CuCl2 (copper chloride), 2D sheet, biaxial in-plane strain ε = +2%; GGA-PBEsol (remark: doubtful); work function 6.47 eV
Lu3NTe3 (P-62m); GGA-PBEsol; density 8.489 g/cm³; mean distance to the nearest neighbour 2.506 Å; lattice constant a 7.284 Å; lattice constant c 3.924 Å; mean distance from the Lu site to its first shell of neighbours 2.023 Å
orthorhombic C1 Hf3 N3 V1 (Amm2), constrained to the Ti3VCN3 lattice; WC; density of states within about 0.2 eV of the Fermi level 0.341 states/eV per atom
B4 MgSe; PET-MAD-S 1.6 (machine-learned potential); formation energy -1.47 eV/atom; vs experiment: MgSe (phase not stated): formation enthalpy = -272.9 kJ/mol
HfNbS4 (hafnium niobium sulfide), 2D sheet, biaxial in-plane strain ε = -2%; LDA; density of states within about 0.2 eV of the Fermi level 0.350 states/eV per atom
hexagonal C1 Na4 S1 Sr1 (P-6m2); GGA-PBEsol; volume 23.3 Å³/atom
cubic CsW2Se6 (cesium tungsten selenide) (Fd-3m); GGA-PBE; formation energy -0.24 eV/atom
14H-SiC (P3m1), -1.2% biaxial strain parallel to (0001); GGA-PBE; hole mass (harmonic mean over directions) 0.750 m_e; vs experiment: unstrained SiC (phase not stated): hole mass = 1 m_e
monoclinic Ge1 Si1 (C2/c); r²SCAN; lattice constant a 7.845 Å; lattice constant b 7.845 Å; lattice constant c 6.790 Å; density 3.920 g/cm³; mean distance to the nearest neighbour 2.378 Å; β of the conventional cell 125.2 °
tetragonal O4 Si1 Ti1 (I-4); GGA-PBE (remark: doubtful); hole mass (harmonic mean over directions) 1.681 m_e
Janus SnSSe (P3m1), +1.2% biaxial strain in the (0001) plane; PBE+D3(BJ); lowest optical phonon at the zone centre (negative if imaginary) 142.0 cm⁻¹
Sn2O3 (P21/c), on the lattice of Pb2O3; HSE06@PBE; calculated smallest direct gap 2.244 eV
tetragonal Fe-Co-Ni compound FeCo2Ni (P4/mmm); PET-OMat-S (machine-learned potential); elastic constant C44 132.1 GPa; Poisson's ratio (Hill average) 0.295; longitudinal speed of sound in a polycrystal 5.690 km/s; transverse speed of sound in a polycrystal 3.070 km/s; elastic Debye temperature 458.5 K
orthorhombic Hf2NbTa2C5 (hafnium niobium tantalum carbide) (Imm2), +2.25% shear deformation between [100] and [001]; PET-OMAD-S (machine-learned potential); energy relative to the unstrained cell 4.395 meV/atom; shear stress 5.496 GPa
pilsenite (Bi4Te3), -1.5% biaxial strain parallel to (0001); GFN1-xTB (tight binding); volume 31.1 Å³/atom; vs experiment: unstrained Bi4Te3 (R-3m): volume = 34.22 Å³/atom (diffraction)
trigonal Al2 N1 P1 (P3m1), uniaxially strained by -2.4% along [1-100]; GGA-PBE; calculated band gap 0.00 eV
orthorhombic Se2 Si1 (Ibam), uniaxially strained by -3.6% along [001]; PBE+D3; mean electron effective mass 0.75 m_e
orthorhombic O4 Si1 Sn1 (Pmma); PET-OMAD-S (machine-learned potential); volume 22.2 Å³/atom
orthorhombic F2 I1 Na1 O2 (Cmcm), +1.2% biaxial strain parallel to (010); GGA-PBEsol; volume 15.9 Å³/atom; vs experiment: unstrained F2 I1 Na1 O2 (Cmcm): volume = 15.43 Å³/atom (293 K, diffraction)
monoclinic HfSe2 (hafnium selenide) (P2_1/c); PBE+D3(BJ); volume 22.3 Å³/atom
β-Si3N4; LDA; hole mass (harmonic mean over directions) 1.007 m_e
Ba3Sc2O6 (I4/mmm); GGA-PBEsol; calculated smallest direct gap 2.007 eV
trigonal Y3Sc2GaN6 (yttrium scandium gallium nitride) (P3m1), +0.8% biaxial strain parallel to (11-20); GGA-PBEsol; lattice constant a 3.309 Å; lattice constant c 16.00 Å; density 5.624 g/cm³; mean distance to the nearest neighbour 2.302 Å; shortest distance from N to its first shell of neighbours 2.213 Å; longest distance from N to its first shell of neighbours 2.404 Å
chalcopyrite AgGaSe2 (I-42d), -3.6% biaxial strain parallel to (001); CHGNet 0.3.0 (machine-learned potential); lowest optical phonon at the zone centre (negative if imaginary) 20.30 cm⁻¹
TaTe2 (tantalum telluride), 2D sheet; GGA-PBEsol; work function 4.51 eV
rocksalt KCl (Fm-3m); LDA; volume 28.0 Å³/atom; vs experiment: volume = 31.08 Å³/atom (298 K, diffraction)
C36 NbCo2 (P6_3/mmc); r²SCAN; volume 12.4 Å³/atom; vs experiment: NbCo2 (Fd-3m): volume = 12.95 Å³/atom (diffraction)
Bi3 S2 Sb3 Se1 Te6, 2D sheet; HSE06@PBE (remark: doubtful); electron affinity 3.78 eV
InBi (Immm); GGA-PBEsol; lattice constant a 3.269 Å; lattice constant b 5.719 Å; lattice constant c 6.209 Å; density 9.263 g/cm³; mean distance to the nearest neighbour 3.105 Å; shortest distance from In to its first shell of neighbours 3.105 Å
monoclinic As2 Co1 Mn1 O7 (C2); PBE+U; lattice constant a 6.752 Å; lattice constant b 8.767 Å; lattice constant c 4.853 Å; β of the conventional cell 102.4 °
orthorhombic TaNbP2 (tantalum niobium phosphide) (Pmm2), uniaxially strained by -1% along [100]; GGA-PBEsol; longest distance from P to its first shell of neighbours 2.523 Å; mean transverse strain 0.266 %
monoclinic Ag-Cu-Sn compound Ag5CuSn2 (Pm), uniaxially strained by -2.4% along [001]; PBE+D3; density of states within about 0.2 eV of the Fermi level 0.266 states/eV per atom